With DFT (PBEsol), we obtain for tetragonal AlPt₃ [P4/mbm] a lattice constant a of 5.448 Å and a lattice constant c of 7.847 Å. When AlPt3 (P4/mbm) is measured, a = 5.465, c = 7.804 Å (GaPt3 type, powder XRD with LaB6 standard).
Calculations on a zirconium-for-strontium substitution in Ge₃Pd₆Sr₂ [P31m] (1 in 6) with DFT (r2SCAN) yield a lattice constant a of 7.462 Å, a lattice constant c of 4.345 Å, a mean distance from the doped site to its 15 nearest neighbours of 3.198 Å and a change in volume per atom of -2.171 %.
With hybrid DFT (HSE06), we obtain for a tellurium-for-sulfur substitution (next to 2 As) in arsenic pentasulfide [Fdd2] (10% Te) a lattice constant a of 11.37 Å, a lattice constant b of 23.51 Å, a lattice constant c of 7.101 Å and a mean distance from the doped site to its 2 nearest neighbours of 2.609 Å.
With DFT (r2SCAN), we obtain for GaIn₃N₄ [R3̄m] a lattice constant a of 3.222 Å and a lattice constant c of 31.65 Å.
With DFT (r2SCAN), we obtain for a silver-for-cadmium substitution in CdHg₂MgSe₄ [I4̄2m] (1 in 4) a lattice constant a of 6.083 Å, a lattice constant c of 12.26 Å, a mean distance from the doped site to its 4 nearest neighbours of 2.621 Å and a change in volume per atom of -0.554 %.
Calculations on MnRb₂Se₂ [Ibam] with DFT (r2SCAN) (remark: not the ground state) yield a lattice constant a of 7.295 Å, a lattice constant b of 13.82 Å and a lattice constant c of 6.660 Å. Experimentally, MnRb2Se2 (Ibam) has a = 7.352, b = 13.711, c = 6.574 Å (diffraction, on the paper's own axes).
With DFT (PBEsol), we obtain for a freestanding sheet of Ge₆Se₈Sn a lattice constant a of 9.072 Å, a lattice constant b of 9.090 Å and a height between the outermost atoms of 3.004 Å.
Calculations on a sulfur-for-bromine substitution (next to 2 Bi) in cesium bismuth bromide perovskite (1 in 18) with DFT (r2SCAN) yield a lattice constant a of 7.994 Å, a lattice constant c of 9.826 Å, a mean distance from the doped site to its 2 nearest neighbours of 2.632 Å and a change in volume per atom of -2.171 %.
With DFT (r2SCAN), we obtain for a tin-for-silicon substitution (12-fold site) in C₃Cr₂Nb₂Si [P3m1] (25% Sn) a lattice constant a of 3.095 Å, a lattice constant c of 22.53 Å, a mean distance from the doped site to its 12 nearest neighbours of 3.048 Å and a change in volume per atom of 2.013 %.
Calculations on CuNi₂Sn₄ [R3̄m] with DFT (r2SCAN) yield a lattice constant a of 4.177 Å, a lattice constant c of 25.90 Å, a density of 8.347 g/cm³, a mean distance to the nearest neighbour of 2.574 Å and a shortest distance between two atoms of 2.496 Å.
With DFT (r2SCAN), we obtain for MoNb₂V [F4̄3m] a lattice constant a of 6.364 Å.
With DFT (r2SCAN), we obtain for Au substituting for P in AgCu2PS4 [Pmn21] (1 in 4) a lattice constant a of 7.587 Å, a lattice constant b of 6.291 Å, a lattice constant c of 6.309 Å, a mean distance from the doped site to its 4 nearest neighbours of 2.373 Å and a change in volume per atom of 1.944 %.
Calculations on a lithium-for-aluminum substitution in B2 cobalt aluminide [Pm3̄m] (1 in 16) with DFT (PBEsol) yield a lattice constant a of 2.826 Å, a mean distance from the doped site to its 8 nearest neighbours of 2.464 Å and a change in volume per atom of -0.461 %.
With DFT (r2SCAN), we obtain for Ge substituting for Al (site 1 of 2) in Sc5Al3N8 [P2/m] (1 in 6) a lattice constant a of 6.134 Å, a lattice constant b of 3.072 Å, a lattice constant c of 8.712 Å, a mean distance from the doped site to its 6 nearest neighbours of 2.098 Å and a change in volume per atom of 0.082 %.
Calculations on Ti₅WZn₂ [I4/mmm] with DFT (r2SCAN) yield a lattice constant a of 4.495 Å, a lattice constant c of 12.64 Å, a density of 7.201 g/cm³, a mean distance to the nearest neighbour of 2.744 Å and a shortest distance between two atoms of 2.742 Å.
Calculations on N₂WY [Pnma] with DFT (r2SCAN) yield a lattice constant a of 5.714 Å, a lattice constant b of 3.190 Å, a lattice constant c of 10.50 Å, a density of 10.44 g/cm³, a mean distance to the nearest neighbour of 2.168 Å and a shortest distance between two atoms of 2.103 Å.
With hybrid DFT (HSE06), we obtain for RaPo [Fm-3m] a lattice constant a of 7.375 Å, a density of 7.202 g/cm³, a mean distance to the nearest neighbour of 3.688 Å and a shortest distance between two atoms of 3.688 Å.
Calculations on Sb substituting for Bi (6-fold site) in Li4Ba3Bi4 [C2/m] (1 in 12) with DFT (r2SCAN) yield a lattice constant a of 9.357 Å, a lattice constant b of 16.80 Å, a lattice constant c of 5.100 Å, a mean distance from the doped site to its 6 nearest neighbours of 2.990 Å and a change in volume per atom of -0.422 %.
With DFT (PBEsol), we obtain for CoSn4 [I41/acd] a lattice constant a of 6.138 Å, a lattice constant c of 23.01 Å, a density of 8.180 g/cm³, a mean distance to the nearest neighbour of 2.660 Å and a shortest distance between two atoms of 2.660 Å.
Calculations on Pb₇S₂Se₂Te₃ [P1̄] with DFT (r2SCAN) yield a lattice constant a of 4.422 Å, a lattice constant b of 9.981 Å and a lattice constant c of 10.83 Å.
Calculations on a phosphorus-for-sulfur substitution (site 1 of 2) in S₃Sc₄Si [I4/mmm] (1 in 12) with DFT (r2SCAN) yield a lattice constant a of 5.285 Å, a lattice constant c of 10.59 Å, a mean distance from the doped site to its 6 nearest neighbours of 2.623 Å and a change in volume per atom of 0.385 %.
Calculations on a zinc-for-indium substitution in Hf₆In₂S [Fm3̄m] (1 in 8) with DFT (r2SCAN) yield a lattice constant a of 9.164 Å, a mean distance from the doped site to its 12 nearest neighbours of 3.202 Å and a change in volume per atom of -0.500 %.
Calculations on Hf substituting for Ga (4-fold site) in Ca2Ga2O5 [Ima2] (1 in 8) with DFT (r2SCAN) yield a lattice constant a of 14.93 Å, a lattice constant b of 5.572 Å, a lattice constant c of 5.390 Å, a mean distance from the doped site to its 4 nearest neighbours of 1.953 Å and a change in volume per atom of 3.182 %.
With DFT (r2SCAN), we obtain for SbSc₃Se₂ [C2/c] a lattice constant a of 6.867 Å, a lattice constant b of 11.91 Å and a lattice constant c of 6.861 Å.